First-principles data

GW (G0W0@PBE) run on Cs₂Pt₃S₂Se₂ in Fmm2 finished: theoretical E_g (direct) = 2.422 eV
DFT-r2SCAN run on Al₂AsSb in P3m1, +4.5% uniaxial deformation along [11̄00] finished: theoretical E_g (direct) = 0.285 eV
DFT-r2SCAN run on Sr₃Hf₂ZrO₉ in P4/mmm finished: theoretical E_g (direct) = 4.376 eV
DFT-PBE run on In₄AlP₅ in R3m finished: theoretical E_g (direct) = 0.777 eV [measured: Al0.2In0.8P (P63mc): band gap = 1.8 eV (nanostructure, 300 K, broad cathodoluminescence peak assigned to the shell)]